DFT results

PET-OMat-S (machine-learned potential) predicts that Zn2As2O7 (C2/m) (remark: without LO-TO splitting) has a highest-frequency Γ mode without LO–TO splitting of 922 cm^-1.
MACE-MPA-0 (machine-learned potential) predicts that Ag2Si (R-3m) (remark: without LO-TO splitting) has a highest-frequency Γ mode without LO–TO splitting of 286 cm^-1.
DFT (LDA) predicts that HfTe (#187) (remark: without LO-TO splitting) has a highest-frequency Γ mode without LO–TO splitting of 191 cm^-1.
DFT-PBEsol gives Sc2Hf3N4 (#164) (remark: without LO-TO splitting) a highest-frequency Γ mode without LO–TO splitting of 580 cm^-1.
MACE-MPA-0 (machine-learned potential) predicts that LaPbO2Br (#107) (remark: without LO-TO splitting) has a highest-frequency Γ mode without LO–TO splitting of 407 cm^-1.
DFT-r2SCAN gives CrRu2Ga (Fm-3m) (on the lattice of CrMn2Ga) (remark: doubtful; without LO-TO splitting) a highest-frequency Γ mode without LO–TO splitting of 191 cm^-1.
r2SCAN+D3(BJ) gives NbMoS3Se (#156) (remark: without LO-TO splitting) a highest-frequency Γ mode without LO–TO splitting of 427 cm^-1.
MACE-MPA-0 (machine-learned potential) predicts that TaSnSe2 (P-6m2) (-1.5% uniaxial strain along [1-100]) (remark: without LO-TO splitting) has a highest-frequency Γ mode without LO–TO splitting of 254 cm^-1.
DFT-r2SCAN predicts that NiCu2 (I4/mmm) (-1.6% uniaxial strain along [110]) (remark: without LO-TO splitting) has a highest-frequency Γ mode without LO–TO splitting of 258 cm^-1.
DFT-r2SCAN predicts that Li2TaBiO6 (#146) (+1.5% biaxial strain in the (0001) plane) (remark: without LO-TO splitting) has a highest-frequency Γ mode without LO–TO splitting of 783 cm^-1.
r2SCAN+D3(BJ) predicts that TiPt2Se5Te (Cm) (at 1.5 GPa) (remark: without LO-TO splitting) has a highest-frequency Γ mode without LO–TO splitting of 313 cm^-1.
DFT (LDA) gives ZnSnSbBi (#160) (remark: without LO-TO splitting) a highest-frequency Γ mode without LO–TO splitting of 190 cm^-1.
DFT-PBEsol predicts that NaPbSb (#216) (remark: without LO-TO splitting) has a highest-frequency Γ mode without LO–TO splitting of 139 cm^-1.
HISS gives MoP (#194) (remark: without LO-TO splitting) a highest-frequency Γ mode without LO–TO splitting of 479 cm^-1. Experiment gives MoP (P-6m2) a highest zone-centre phonon of 409 cm⁻¹ (single crystal, Raman at room temperature).
DFT-r2SCAN predicts that LaNiO2 (#123) (-1% biaxial strain in the (100) plane) (remark: doubtful; without LO-TO splitting) has a highest-frequency Γ mode without LO–TO splitting of 578 cm^-1.
DFT-r2SCAN gives Rb2CdF4 (#139) (+0.8% biaxial strain in the (001) plane) (remark: without LO-TO splitting) a highest-frequency Γ mode without LO–TO splitting of 407 cm^-1.
DFT-PBEsol predicts that AlB3As4 (#160) (remark: without LO-TO splitting) has a highest-frequency Γ mode without LO–TO splitting of 674 cm^-1.
DFT-HSE06 predicts that Pb3HgSeTe3 (#38) (remark: without LO-TO splitting) has a highest-frequency Γ mode without LO–TO splitting of 141 cm^-1.
DFT-HSE06 gives CuNb2Sb3 (#115) (+0.75% uniaxial strain along [001]) (remark: without LO-TO splitting) a highest-frequency Γ mode without LO–TO splitting of 226 cm^-1.
DFT-PBEsol predicts that TiHf2O6 (#162) (remark: without LO-TO splitting) has a highest-frequency Γ mode without LO–TO splitting of 733 cm^-1.
GFN1-xTB (tight binding) gives Zr3S2Se4 (#164) (+2% biaxial strain in the (0001) plane, other dimensions held) (remark: doubtful: it relaxed to a cell whose proportions differ from the given one's by over 8%; without LO-TO splitting) a highest-frequency Γ mode without LO–TO splitting of 259 cm^-1.
DFT-r2SCAN predicts that LiLuC2O6 (#148) (+0.8% uniaxial strain along [0001]) (remark: without LO-TO splitting) has a highest-frequency Γ mode without LO–TO splitting of 1447 cm^-1.
DFT-PBEsol predicts that SrAl2S4 (I422) (remark: without LO-TO splitting) has a highest-frequency Γ mode without LO–TO splitting of 506 cm^-1.
DFT-PBEsol gives MoAs (#129) (remark: without LO-TO splitting) a highest-frequency Γ mode without LO–TO splitting of 263 cm^-1.
GAM predicts that Ag4NiAu (#123) (on the lattice of Rh4NiAu) (remark: without LO-TO splitting) has a highest-frequency Γ mode without LO–TO splitting of 283 cm^-1.
DFT-PBEsol gives Co2RhNi3Mg6 (#71) (+2% biaxial strain in the (001) plane) (remark: without LO-TO splitting) a highest-frequency Γ mode without LO–TO splitting of 330 cm^-1.
SevenNet-0 (machine-learned potential) gives WNi2 (#71) (on the lattice of WPt2) (remark: without LO-TO splitting) a highest-frequency Γ mode without LO–TO splitting of 132 cm^-1.
DFT-r2SCAN predicts that Au3Cu5 (#65) (-1.2% biaxial strain in the (001) plane) (remark: without LO-TO splitting) has a highest-frequency Γ mode without LO–TO splitting of 212 cm^-1.
AM05 predicts that NiAlGe (#216) (remark: without LO-TO splitting) has a highest-frequency Γ mode without LO–TO splitting of 302 cm^-1.
DFT-HSE06 gives Bi2O2S (#164) (remark: without LO-TO splitting) a highest-frequency Γ mode without LO–TO splitting of 393 cm^-1.
DFT-r2SCAN predicts that Mn3Rh (#221) (+2.25% biaxial strain in the (001) plane, other dimensions held) (remark: doubtful: the cells may be in different spin or electronic states, so their differences needn't come from the stated change; without LO-TO splitting) has a highest-frequency Γ mode without LO–TO splitting of 368 cm^-1.
DFT-PBEsol gives fergusonite LaNbO4 (+0.8% uniaxial strain along [001]) (remark: without LO-TO splitting) a highest-frequency Γ mode without LO–TO splitting of 783 cm^-1. Experimentally, LaNbO4 (C2/c) has a highest zone-centre phonon of 803 cm⁻¹ (at room temperature, by Raman spectroscopy, on a polycrystal).